| crystal | space group | case | expt. | theory | remark | result |
|---|---|---|---|---|---|---|
| cubic barium titanate | - | - | volume = 13.61 Å³/atom (diffraction) | r²SCAN | - | mean atomic volume 13 Å³ per atom |
| gray selenium | - | -0.5% isotropic strain within the (0001) plane | unstrained Se (P3121): band gap = 1.85 eV | PBE+D3(BJ) | doubtful: it relaxed to a cell whose proportions differ from the given one's by over 8% | theoretical electronic band gap 0.4 eV |
| ordered Sn$_{0.5}$Ge$_{0.5}$ | #216 | - | - | PBEsol+SOC | doubtful | near-Fermi-level density of states (DOS, window half-width ≈ 0.2 eV) 0.067 states/eV per atom |
| zinc chloride | - | sheet | - | HSE06@PBE | - | theoretical electronic band gap 6.1 eV |
| In2ScAl2N5 | R3m | - | - | rVV10 | - | m$_h$* (harmonic average over directions) 0.621 m_e |
| Y$_3$Sc$_2$AlN$_6$ | #156 | -2.4% uniaxial strain parallel to [11$\bar{2}$0] | - | PBE | - | mean atomic volume 12 Å³ per atom |
| TlScF$_4$ | #123 | +2% uniaxial strain parallel to [001] | - | PBE0 | - | theoretical lowest direct band-gap energy E$_{dir}$ 6.669 eV |
| ordered Rb$_{0.6}$Na$_{0.4}$Br | #139 | +4.5% isotropic strain within the (001) plane | - | HSE06 | - | theoretical electronic band gap 4.8 eV |
| Nb2MnFe | P4/mmm | - | - | LAK | doubtful | mean carrier speed at the Fermi energy 4.685 10⁵ m/s |
| ordered Sc$_{0.75}$Al$_{0.25}$N | #139 | +1% isotropic strain within the (001) plane | - | r²SCAN | - | elastic strain energy 2.570 meV atom⁻¹; mean biaxial stress (tension positive) 4.070 GPa |
| YbSnWO$_6$ | #99 | - | - | LDA+U | - | mean atomic volume 13 Å³ per atom |
| ZrTa4W3C8 | R3m | - | - | PET-MAD-S 1.6 (machine-learned potential) | - | mean atomic volume 11 Å³ per atom |
| CdSn$_5$S$_6$ | #6 | -0.75% isotropic strain within the (010) plane | - | r2SCAN+rVV10 | - | theoretical electronic band gap 0.7 eV |
| WMoSe$_2$Te$_2$ | #187 | - | - | PBEsol | doubtful: it includes the strain energy of another functional's geometry | enthalpy of formation -0.4 eV atom⁻¹ |
| Ti₄MgCoO₈ | F-43m | - | - | PBEsol | - | enthalpy of formation -2.7 eV atom⁻¹ |
| W$_3$Ag | #10 | - | - | PBE | - | mass per unit volume 16.65 g cm⁻³; average nearest-neighbor distance ⟨d$_{NN}$⟩ 2.700 Å; length of lattice vector a 2.700 Å; length of lattice vector b 4.551 Å; c-axis lattice parameter 5.446 Å; angle β between the conventional lattice vectors a and c 100.6 ° |
| sodium chloride | - | +1.5% uniaxial strain parallel to [111] | - | PBEsol | - | elastic strain energy 0.321 meV atom⁻¹; σ (uniaxial, tension positive) 0.483 GPa |
| palladium | - | P = 20 GPa | Pd (Fm-3m) at ambient pressure: volume = 14.75 Å³/atom (diffraction) | GFN1-xTB (tight binding) | - | mean atomic volume 14 Å³ per atom |
| MoRe | #166 | - | MoRe (phase not stated): band gap = 0 eV (a metal, no gap) | PBE | - | theoretical electronic band gap 0.0 eV |
| Y$_3$TiO$_6$ | #189 | +2% isotropic strain within the (0001) plane | - | r2SCAN+rVV10 | - | magnetization M 0.1 μB per atom |
| ZrSiC2 | R3m | +1.5% uniaxial strain along [0001] | - | WC | - | mean atomic volume 13 Å³ per atom |
| Na$_{12}$Au$_2$CuAgO$_8$ | #38 | - | - | PBE | - | length of lattice vector a 4.627 Å; length of lattice vector b 13.71 Å; c-axis lattice parameter 13.85 Å; mass per unit volume 3.662 g cm⁻³; average nearest-neighbor distance ⟨d$_{NN}$⟩ 2.145 Å; shortest O nearest-neighbour distance 1.816 Å |
| SnZrN$_2$ | #46 | - | - | PET-OMAD-S (machine-learned potential) | without LO-TO splitting | ω$_{max}$(Γ) 750 cm^-1 |
| Sb3Te4 | P63/m | - | - | PBEsol | - | mean atomic volume 32 Å³ per atom |